hexagonal Zn₂PH (P-6m2), at 6 GPa
functional: LDA
density of states N(E) averaged over approximately E_F ± 0.2 eV: 0.081 states/eV per atom

tetragonal Fe₄Co₃Ni (P4/mmm), +1% uniaxial strain along [110]
functional: PBE
a-axis length: 4.038 Å
length of lattice vector c: 5.654 Å
ρ: 8.265 g/cm3
mean NN distance: 2.462 Å
minimum distance from Ni to its nearest neighbors: 2.471 Å
maximum first-shell bond length around nickel: 2.471 Å

Ga3Al3N4P2 (Cm)
functional: PET-MAD-S 1.6 (machine-learned potential)
bulk modulus B_0: 148 GPa

MoMnB2 (I41md)
functional: WC
magnetic moment: 0.44 μB per atom

orthorhombic GaAlBN₃ (Amm2)
functional: PET-MAD-S 1.6 (machine-learned potential)
remark: doubtful: it includes the strain energy of another functional's geometry
formation enthalpy: -0.69 eV per atom

rhombohedral ordered Ge₀.₁₂₅Si₀.₈₇₅ (R3), -1.5% biaxial strain in the (0001) plane
functional: Tersoff (force field)
mean atomic volume: 18.3 Å^3/atom

Al2TeSe (R3m)
functional: LDA
bulk modulus B_0: 30 GPa

3C-silicon carbide (F-43m), -1.5% uniaxial strain along [110]
functional: SevenNet-l3i5 (machine-learned potential)
mean atomic volume: 10.4 Å^3/atom
measured: unstrained SiC (F-43m): volume 10.35 Å³/atom (diffraction)

cubic thallium chloride (Fm-3m)
functional: PBE
bulk modulus B_0: 18 GPa
measured: TlCl (cubic, Pm-3m): bulk modulus 23.6 GPa (single crystal, 293 K, from single-crystal elastic constants)

trigonal ordered AlSe₀.₇₅S₀.₂₅ (P3m1)
functional: PBE+D3
mean atomic volume: 24.3 Å^3/atom

L12 Pt₃Zn (Pm-3m)
functional: LDA
mean atomic volume: 14.2 Å^3/atom
measured: volume 14.75 Å³/atom (diffraction)

WMoO6 (C2/m)
functional: r²SCAN
computed energy gap: 0.64 eV

monoclinic Li₇Mn₄CoO₁₂ (C2)
functional: r²SCAN
remark: not the ground state
a-axis length: 5.050 Å
lattice parameter b: 8.455 Å
length of lattice vector c: 9.577 Å
ρ: 4.259 g/cm3
mean NN distance: 1.950 Å
lattice parameter β (conventional cell): 98.00 °

Li2ClI (P4mm)
functional: PBEsol0
computed energy gap: 6.38 eV

sudburyite (PdSb) (P63/mmc)
functional: PBE
ρ: 8.969 g/cm3
mean NN distance: 2.782 Å
a-axis length: 4.140 Å
length of lattice vector c: 5.693 Å
average nearest-neighbor distance at the 8-coordinate Pd site: 2.798 Å
measured: density 9.37 g/cm³ (sudburyite, directly measured), a = 4.075, c = 5.591 Å (diffraction)

monoclinic Hf₃NbC₂N₂ (Cm)
functional: PET-MAD-S 1.6 (machine-learned potential)
bulk modulus B_0: 224 GPa

tetragonal Ru₂CoNi (P4/mmm)
functional: LDA
remark: doubtful
⟨v_F⟩: 2.546 10⁵ m/s

1T-hafnium disulfide, +3% biaxial strain in the (0001) plane
functional: LDA
mean atomic volume: 21.6 Å^3/atom

rhombohedral LiBiSn₂O₆ (R3), at 2 GPa
functional: PBE
hole effective mass (harmonic mean over directions): 1.619 m_e

monoclinic ordered CuGa₀.₅Al₀.₅O₂ (C2/m)
functional: MS2
remark: doubtful
hole effective mass (harmonic mean over directions): 1.728 m_e

trigonal GaAl₂As₂Sb (P3m1)
functional: PET-OMat-S (machine-learned potential)
bulk modulus B_0: 56 GPa

cubic Ni₃Ga (Pm-3m), on the lattice of Ni3Si
functional: PBE
lowest zone-center optical phonon frequency (negative if imaginary): 195.6 cm^-1

rhombohedral ordered InP₀.₅As₀.₅ (R3m), +2.4% biaxial strain in the (11-20) plane, other dimensions held
functional: MACE-MPA-0 (machine-learned potential)
E(ε) − E(0): 13.36 meV/atom
average in-plane normal stress (+ tensile, − compressive): 3.003 GPa

orthorhombic Ti₃Cu₂Al (Pmmn)
functional: MACE-MPA-0 (machine-learned potential)
mean atomic volume: 15.1 Å^3/atom

NiFe (Pm-3m)
functional: PBEsol
ρ: 8.596 g/cm3
mean NN distance: 2.431 Å
a-axis length: 2.807 Å
average nearest-neighbor distance at the 8-coordinate Fe site: 2.431 Å
measured: NiFe (tetrataenite, P4/mmm): density 8.275 g/cm³ (calculated from cell)

TiFePt3Ni3 (P-4m2)
functional: PBE
formation enthalpy: -0.46 eV per atom

BN (Fmm2), +1.2% uniaxial strain along [100]
functional: LDA (VWN)
conduction-band effective mass: 0.47 m_e

monoclinic TiIrBr₆ (C2)
functional: PBEsol
highest spin magnetic moment among all atomic sites: 1.041 μ_B

monoclinic ordered SnS₀.₆Se₁.₄ (Cm), +2.4% biaxial strain in the (010) plane
functional: B3LYP
computed smallest direct gap: 1.792 eV

orthorhombic NbV (Cmmm), +2.25% shear strain between [100] and [001]
functional: PBE
mean NN distance: 2.642 Å
minimum distance from V to its nearest neighbors: 2.642 Å
maximum first-shell bond length around vanadium: 3.210 Å

cubic niobium nitride (Fm-3m)
functional: TPSS
mean atomic volume: 10.8 Å^3/atom
measured: volume 10.57 Å³/atom (diffraction)

cubic NaTaO3 (Pm-3m)
functional: SevenNet-0 (machine-learned potential)
remark: without LO-TO splitting
highest optical phonon frequency at Γ: 553 cm^-1